DFT results

Task: estimate the LDA result for PtZrSe3Te in P3m1 (on the lattice of HfZrSe3Te).
Answer: theoretical band gap 0.00 eV

Q: What does LDA+SOC give for CoSn2 (cobalt distannide) in I4/mcm, No. 140 (+3% [110] uniaxial strain, lateral dimensions fixed)?
A: The theoretical band gap is 0.00 eV.

Task: estimate the HSE06 result for Ag2 In2 Se1 Te3 in C2, No. 5.
Answer: theoretical band gap 0.96 eV

Q: What does PBEsol give for As3 Ga2 In2 P1 in R3m, No. 160 (remark: without LO-TO splitting)?
A: The highest zone-center phonon frequency is 318 cm-1.

Q: What does PET-OMAD-S (machine-learned potential) give for Al3 Ca1 Ru2 in P4/mmm, No. 123 (remark: without LO-TO splitting)?
A: The highest zone-center phonon frequency is 394 cm-1.

Task: estimate the HSE06+D3(BJ) result for Al1 F1 Se1 in C2/m, No. 12.
Answer: formation energy -2.01 eV/atom

Task: estimate the PET-OMat-S+D3(BJ) (machine-learned potential) result for InGa3N4 in P-4m2.
Answer: volume 12.5 Å³/atom

Task: estimate the PET-OMAD-S (machine-learned potential) result for Cd1 Cu6 In1 in P-6m2, No. 187 (remark: without LO-TO splitting).
Answer: highest zone-center phonon frequency 227 cm-1

Task: estimate the EAM (force field) result for Pt3Au2 in P-3m1.
Answer: lowest optical phonon at the zone centre (negative if imaginary) 39.50 cm⁻¹

Task: estimate the HSE06 result for Mg2CdZnSe4 in I-42m.
Answer: bulk modulus 52 GPa

Q: What does r2SCAN give for Cd2 Se1 Te3 Zn2 in Amm2, No. 38?
A: The hole mass (harmonic mean over directions) is 0.217 m_e.

Q: What does PBEsol give for Cs4RbCuO2Te in P4/mmm?
A: The theoretical band gap is 0.74 eV.

Task: estimate the PBEsol result for NbV4Ge in Cmmm.
Answer: density of states within about 0.4 eV of the Fermi level 1.003 states/eV per atom, shear modulus (Hill average) 45.97 GPa, Young's modulus (Hill average) 127.7 GPa, highest zone-centre vibration of the computed cell 311.7 cm⁻¹, energy of mixing from V5Ge and Nb5Ge in the Cmmm structure 54.80 meV/atom and Poisson's ratio (Hill average) 0.389

Task: estimate the rVV10 result for Hf1 S3 Se5 Sn3 in P3m1, No. 156 (uniaxial strain ε = +1% along [11-20]) (remark: without LO-TO splitting).
Answer: highest zone-center phonon frequency 295 cm-1

Task: estimate the PBEsol result for H2CdO2 in Cm.
Answer: volume 9.8 Å³/atom
In experiments on it, the volume is 9.85 Å³/atom (diffraction).

Task: estimate the PBEsol result for Al1 B4 N5 in Imm2, No. 44 (remark: doubtful).
Answer: mean electron effective mass 0.40 m_e

Q: What does PET-MAD-S 1.6+D3(BJ) (machine-learned potential) give for Al1 In1 Sb2 in P-4m2, No. 115?
A: The volume is 31.6 Å³/atom.

Q: What does non-SCC DFTB (tight binding) give for fluorite-type silicon dioxide?
A: The volume is 7.5 Å³/atom.
Experimentally, SiO2 (P3221) has a volume of 13.03 Å³/atom (diffraction).

Task: estimate the LDA (VWN) result for Ca1 Pt1 Ru1 Si2 in I-4m2, No. 119.
Answer: density of states within about 0.2 eV of the Fermi level 0.314 states/eV per atom

Task: estimate the PBEsol result for Si2 Sn1 in I-4m2, No. 119 (biaxially strained by -1% in the (001) plane).
Answer: volume 24.1 Å³/atom

Q: What does HSE06 give for Ag1 Zn1 in P4/nmm, No. 129?
A: The theoretical band gap is 0.00 eV.
Experiment gives Ag1 Zn1 (phase not stated) a band gap of 0 eV (metallic, no gap).

Task: estimate the r2SCAN result for Al1 In3 Sr2 in Cm, No. 8.
Answer: electron-phonon coupling constant λ 0.263 and electrons' mean free path at 300 K 11.57 nm

Task: estimate the r2SCAN result for Na3OI in Pm-3m.
Answer: volume 20.3 Å³/atom

Q: What does HSE06 give for Au1 C2 K1 in P4/mmm, No. 123?
A: The theoretical band gap is 2.70 eV.

Q: What does PBEsol give for SrLaCuIn in F-43m?
A: The theoretical band gap is 0.00 eV.

Q: What does PET-OMat-S (machine-learned potential) give for Bi1 Li2 Na1 in R3m, No. 160?
A: The volume is 26.9 Å³/atom.

Task: estimate the HSE06 result for K2 Li4 P1 Sb1 in Pmm2, No. 25.
Answer: volume 24.6 Å³/atom

Q: What does r2SCAN give for S2 Se3 Te1 Zn6 in P1, No. 1 (+1.5% [001] uniaxial strain, lateral dimensions fixed)?
A: The energy relative to the unstrained cell is 1.728 meV/atom and the uniaxial stress, positive in tension is 1.649 GPa.

Q: What does MACE-MPA-0 (machine-learned potential) give for Cd1 S1 Se1 Te2 Zn3 in Cm, No. 8?
A: The bulk modulus is 48 GPa.

Task: estimate the SevenNet-l3i5 (machine-learned potential) result for Ge1 Hf1 S4 in I4_1/a, No. 88.
Answer: bulk modulus 94 GPa

Task: estimate the r2SCAN result for Be1 Hg1 Se3 Zn1 in Imm2, No. 44.
Answer: formation energy -0.63 eV/atom

Task: estimate the PBEsol result for kesterite CZGS ((100)-plane biaxial strain: +3%, cell clamped out of plane).
Answer: energy relative to the unstrained cell 17.71 meV/atom and mean in-plane stress, positive in tension 4.865 GPa